{"formula": "CdAlSiAs₃", "sg": "No. 20", "xc": "r²SCAN+rVV10", "formation energy [eV/atom]": -0.31}
{"formula": "La3Th", "sg": "Pm-3m", "xc": "r²SCAN+rVV10", "net magnetic moment [μB/atom]": 0.00}
{"formula": "CaYb₂Ga₂H₂", "sg": "No. 139", "xc": "r²SCAN", "computed band gap [eV]": 0.00}
{"formula": "Y2AsS", "sg": "R-3m", "xc": "r²SCAN", "resistivity at 300 K of a square wire 8 nm wide in r2SCAN [μΩ cm]": 38.8, "product of density and phonon-limited resistivity at 300 K [μΩ cm g/cm³]": 92.9}
{"formula": "KCuMnSe₂", "sg": "No. 119", "xc": "r²SCAN+rVV10", "density [g/cm³]": 4.71, "energy above competing phases [meV/atom]": -20, "cohesive energy [eV/atom]": 3.73}
{"formula": "(NO)(ClF₂)", "sg": "No. 8", "xc": "r²SCAN+rVV10", "density [g/cm³]": 2.53, "energy above competing phases [meV/atom]": 16, "cohesive energy [eV/atom]": 2.68}
{"formula": "CsSrI₃", "sg": "No. 63", "xc": "r²SCAN+rVV10", "computed band gap [eV]": 4.18}
{"formula": "Ca₂N", "sg": "No. 166", "xc": "r²SCAN", "phonon-limited resistivity at 300 K along the best direction [μΩ cm]": 6.68, "ratio of the highest to the lowest resistivity by direction": 21.39, "phonon-limited resistivity at 77 K by Ziman's formula in r2SCAN [μΩ cm]": 0.88, "rise of the phonon-limited resistivity with temperature at 300 K in r2SCAN [% per K]": 0.41, "Drude lifetime of the electrons at 300 K in r2SCAN [fs]": 62.8, "plasma energy in r2SCAN [eV]": 2.82, "experiment": "plasma energy = 2.78 eV (Drude-Lorentz fit to reflectivity)"}
{"formula": "ScZr₃TiSi₃", "sg": "No. 162", "xc": "r²SCAN", "volume [Å³/atom]": 18.4}
{"formula": "Nb₃BN", "sg": "No. 63", "xc": "PBEsol", "net magnetic moment [μB/atom]": 0.00}
{"formula": "KCO₃", "sg": "No. 2", "xc": "r²SCAN", "density [g/cm³]": 2.11, "cohesive energy [eV/atom]": 4.93}
{"formula": "Ta3Se2", "sg": "I4/mmm", "xc": "vdW-DF3-opt2", "volume [Å³/atom]": 19.3}
{"formula": "hexagonal elpasolite Cs₂NaGaF₆", "xc": "r²SCAN", "electronic permittivity": 2.24}
{"formula": "HgPt₃Se₂", "sg": "No. 166", "xc": "r²SCAN+D4", "density [g/cm³]": 11.15, "energy above competing phases [meV/atom]": 214, "states at Fermi level [per eV per atom]": 0.36}
{"formula": "CuGaGeS₄", "sg": "No. 82", "case": "temperature: 300", "xc": "r²SCAN", "share of the heat-carrying phonons' scattering that is by four-phonon collisions at 300 K by the Boltzmann equation in r2SCAN [%]": 16, "free path beyond which half of the heat is carried at 300 K by the Boltzmann equation in r2SCAN [nm]": 145.3}
{"formula": "KMgBi", "sg": "No. 129", "xc": "r²SCAN+rVV10", "holes' distance to the next band at their edge [eV]": 0.00, "electrons' least distance to the next band, among the states near their edge [eV]": 0.55, "holes' least distance to the next band, among the states near their edge [eV]": 0.00, "mean mass of the heavier carrier [mₑ]": 0.53, "contrast between the electrons' and the holes' directions": 8.3}
{"formula": "NaMg₅As", "sg": "No. 129", "xc": "r²SCAN+rVV10", "net magnetic moment [μB/atom]": 0.00}
{"formula": "BaSi7", "sg": "C2/m", "xc": "r²SCAN+rVV10", "formation energy [eV/atom]": -0.07}
{"formula": "Mg₃Ir₂H₇", "sg": "No. 12", "xc": "PBEsol", "formation energy [eV/atom]": -0.39}
{"formula": "MgAg₇", "sg": "No. 166", "xc": "r²SCAN", "net magnetic moment [μB/atom]": 0.00}
{"formula": "NASICON-type RbSn₂(PO₄)₃", "xc": "r²SCAN", "volume [Å³/atom]": 13.4, "experiment": "volume = 13.39 Å³/atom (293 K, diffraction)"}
{"formula": "LiNiN", "sg": "No. 187", "xc": "PBE", "net magnetic moment [μB/atom]": 0.00}
{"formula": "Na4AgAuBi2", "sg": "P-6m2", "xc": "HSE06", "computed band gap [eV]": 0.00}
{"formula": "TlAlTiO4", "sg": "Imm2", "xc": "r²SCAN, averaged at 300 K", "mean hole mass [mₑ]": 7.69}
{"formula": "NaMgVO4", "sg": "Cmcm", "xc": "HSE06", "computed least direct gap [eV]": 5.33}
{"formula": "NaGa₂", "sg": "No. 74", "xc": "PBEsol", "volume [Å³/atom]": 20.2}
{"formula": "GeCl2", "sg": "Pbcn", "xc": "rev-vdW-DF2", "net magnetic moment [μB/atom]": 0.00}
{"formula": "Cs₂NaPtH₅", "sg": "No. 123", "xc": "r²SCAN+rVV10", "formation energy [eV/atom]": -0.41}
{"formula": "KCuS", "sg": "No. 63", "xc": "HSE06", "computed least direct gap [eV]": 3.41}
{"formula": "Y₂SiS", "sg": "No. 141", "xc": "anisotropic Eliashberg theory in r²SCAN", "superconducting temperature by anisotropic Eliashberg theory in r2SCAN [K]": 0.0}
{"formula": "LuScAl₂O₆", "sg": "No. 164", "xc": "DD-r²SCANH with spin-orbit coupling", "computed band gap [eV]": 7.07}
{"formula": "Mn3Cl8", "sg": "P2", "xc": "r²SCAN+rVV10", "net magnetic moment [μB/atom]": 0.27}